## B2 MgAg, +4.5% biaxial strain parallel to (001)
EAM (force field) results
cell volume per atom: 19.8 A^3/atom
lab value: unstrained MgAg (Pm-3m): volume 16.85 Å³/atom (diffraction)

## TiRuAl (I4mm, no. 107)
DFT (PBE) results
cell volume per atom: 14.9 A^3/atom

## Ag2InSn (P4/mmm, no. 123)
DFT (PBEsol) results
cell volume per atom: 20.4 A^3/atom

## sphalerite-type CdTe, +2.4% biaxial strain parallel to (001)
DFT (r2SCAN) results
cell volume per atom: 35.5 A^3/atom
lab value: unstrained CdTe (F-43m): volume 34.01 Å³/atom (diffraction)

## CsCl-type YZn, +2% biaxial strain parallel to (001)
DFT (PBE) results
cell volume per atom: 23.0 A^3/atom
lab value: unstrained YZn (Pm-3m): volume 22.90 Å³/atom (diffraction)

## antifluorite Na2Se, uniaxial strain ε = -1.5% along [001]
DFT (PBEsol) results
cell volume per atom: 25.7 A^3/atom
lab value: unstrained Na2Se (Fm-3m): volume 26.31 Å³/atom (diffraction)

## D022 VAl3 (I4/mmm, no. 139)
DFT (LDA) results
cell volume per atom: 13.9 A^3/atom

## NaTaN2 (R-3m, no. 166), -2.4% biaxial strain parallel to (11-20)
PET-OMAD-S (machine-learned potential) results
cell volume per atom: 11.4 A^3/atom

## cristobalite-type BAsO4, +0.5% biaxial strain parallel to (001)
DFT (PBEsol) results
cell volume per atom: 11.7 A^3/atom
lab value: unstrained BAsO4 (I-4): volume 11.26 Å³/atom (diffraction)

## GaAl2PAs2 (P3m1)
PET-OMAD-S (machine-learned potential) results
cell volume per atom: 22.0 A^3/atom

## LiF (Fm-3m)
DFT (PBEsol) results
cell volume per atom: 8.0 A^3/atom
lab value: volume 8.17 Å³/atom (diffraction)

## vacancy-ordered double perovskite Cs2SnBr6
DFT (r2SCAN) results
cell volume per atom: 36.8 A^3/atom

## alpha-Ti (P63/mmc)
PET-MAD-S 1.6 (machine-learned potential) results
cell volume per atom: 17.4 A^3/atom
lab value: volume 17.66 Å³/atom (diffraction)

## Pt (Fm-3m, no. 225), uniaxial strain ε = +3% along [110]
MACE-MPA-0 (machine-learned potential) results
cell volume per atom: 15.8 A^3/atom
lab value: unstrained Pt (Fm-3m): volume 15.08 Å³/atom (diffraction)

## β-Sn
GFN1-xTB (tight binding) results
cell volume per atom: 22.2 A^3/atom
lab value: volume 27.06 Å³/atom (298 K, diffraction)

## Al3N2As (P3m1)
DFT (PBE) results
cell volume per atom: 14.1 A^3/atom

## BAlP2 (R3m, no. 160)
DFT (r2SCAN) results
cell volume per atom: 16.0 A^3/atom

## wurtzite BP, -1% biaxial strain parallel to (0001)
DFT (PBEsol) results
cell volume per atom: 11.3 A^3/atom
lab value: unstrained BP (F-43m): volume 11.68 Å³/atom (diffraction)

## rock-salt ScN, +1.5% biaxial strain parallel to (001)
DFT (PBEsol) results
cell volume per atom: 11.4 A^3/atom
lab value: unstrained ScN (Fm-3m): volume 10.94 Å³/atom (diffraction)

## cubic BaF2 (Fm-3m)
PBE+D3(BJ)+SOC results
cell volume per atom: 19.5 A^3/atom
lab value: volume 19.86 Å³/atom (diffraction)

## fluorite CdF2 (Fm-3m), -2% uniaxial strain along [001]
DFT (PBEsol) results
cell volume per atom: 12.8 A^3/atom
lab value: unstrained CdF2 (Fm-3m): volume 13.03 Å³/atom (diffraction)

## YZnPb (F-43m, no. 216)
PET-OMAD-S (machine-learned potential) results
cell volume per atom: 24.6 A^3/atom

## γ-MoC (P-6m2), +1.5% uniaxial strain along [11-20]
PET-OMat-S (machine-learned potential) results
cell volume per atom: 10.5 A^3/atom

## beta-cristobalite SiO2 (I-42d), at 8 GPa
non-SCC DFTB (tight binding) results
cell volume per atom: 10.4 A^3/atom
lab value: SiO2 (P3221) at ambient pressure: volume 12.54 Å³/atom (diffraction)

## TaMo2 (I4/mmm)
PET-OMAD-S (machine-learned potential) results
cell volume per atom: 16.0 A^3/atom

## cubic CsCaBr3
PET-OMAD-S (machine-learned potential) results
cell volume per atom: 35.8 A^3/atom

## CsCl-type ScRu, -1% biaxial strain parallel to (001)
DFT (PBEsol) results
cell volume per atom: 15.7 A^3/atom
lab value: unstrained ScRu (Pm-3m): volume 16.43 Å³/atom (diffraction)

## Ge3Si (P-4m2)
DFT (PBE) results
cell volume per atom: 23.0 A^3/atom

## Ta3Ni (Pm-3m, no. 221)
EAM (force field) results
cell volume per atom: 15.2 A^3/atom

## zinc-blende GaSb
PBE+D3 results
cell volume per atom: 29.4 A^3/atom

## InGa2AlAs4 (P-4m2, no. 115)
PET-OMAD-S (machine-learned potential) results
cell volume per atom: 24.1 A^3/atom

## zinc-blende CdSe (F-43m)
PET-OMAD-S (machine-learned potential) results
cell volume per atom: 28.1 A^3/atom
lab value: CdSe (P63mc): volume 28.05 Å³/atom (diffraction)